Computed values

formula, space group, case, theory, remark, calculated energy gap [eV], lab value
osmium diantimonide (OsSb2), Pnnm, geometry optimized with r2SCAN, QSGW with the vertex, -, 0.52, "band gap 0.21 eV (powder, 298 K, diffuse reflectance)"
Nb2Tl4S11, P-1, geometry from r2SCAN plus rVV10 nonlocal correlation, an optimally tuned hybrid with spin-orbit coupling, -, 1.98, -
dipotassium disilicate (K2Si2O5), Cc, -, PBEsol, -, 4.43, -
helvine (Mn4Be3Si3O12S), -, -, HSE06+D3, D3 may have made this false, 4.78, -